DFT results

- Au2Cu (P-62m, No. 189): PBEsol volume 15 Å³ per atom
- Al5N2AsSb2 (Imm2, No. 44): SevenNet-0 (machine-learned potential) volume 18 Å³ per atom
- Ti4Ga3 (Cmmm, No. 65): PBEsol volume 15 Å³ per atom
- SnPb (I-4m2, No. 119): PBEsol+SOC volume 29 Å³ per atom
- Ta3Cr (P4/mmm): MACE-MPA-0 (machine-learned potential) volume 17 Å³ per atom
- BaTaO3 (Pm-3m, No. 221): PBEsol volume 14 Å³ per atom
- ZrTa5Ru6 (P2/m, No. 10): r2SCAN volume 16 Å³ per atom
- Sr2ZnNP (P21/m, No. 11): r2SCAN volume 22 Å³ per atom
- YTi2Rh3 (P4/mmm, No. 123): PBEsol volume 16 Å³ per atom
- KMgSbBr5Cl (P1): HSE06 volume 35 Å³ per atom
- Pd5Ag2Au2Sn3 (Imm2): PBEsol volume 17 Å³ per atom
- C7NH3S (P1, No. 1): r²SCAN+D3(BJ) (remark: doubtful: this method may have relaxed the cell to another structure than the given one) volume 11 Å³ per atom [experiment: volume = 10.49 Å³/atom (diffraction)]
- Sc4C2STe (Amm2, No. 38): r2SCAN volume 17 Å³ per atom
- SrCu3 (P63/mmc): PET-MAD-S 1.6 (machine-learned potential) volume 20 Å³ per atom
- sphalerite (zinc sulphide): LDA volume 19 Å³ per atom [experiment: volume = 19.09 Å³/atom (diffraction)]
- magnesium orthogermanate (Mg2GeO4) (Pbam, No. 55): PBEsol (remark: doubtful: this method may have relaxed the cell to another structure than the given one) volume 10 Å³ per atom [experiment: Mg2GeO4 (Fd-3m): volume = 10.01 Å³/atom (diffraction)]